DFT results

| crystal | space group | system | functional | result | measured |
|---|---|---|---|---|---|
| Ni8Ta5 | R-3m, no. 166 | (10-11)-oriented surface, film thickness 12.2 Å | r2SCAN+rVV10 | density of electronic states g(E) within roughly 0.2 eV on either side of the Fermi level 0.884 states/eV per atom | - |
| Ni2B | I4/mcm | Sb substituting for Ni, 1 in 16 | PET-OMat-S (machine-learned potential) | energy of substitution 2.68 eV | - |
| Sc2O3 | R-3c | - | PET-OMat-S (machine-learned potential) | volume 12.0 Å³ per atom | Sc2O3 (Ia-3): volume 11.80 Å³/atom (diffraction) |
| Rh3Pt | P63/mmc | (0001) surface, 8.8 Å film | HSE | workfunction 5.47 eV | - |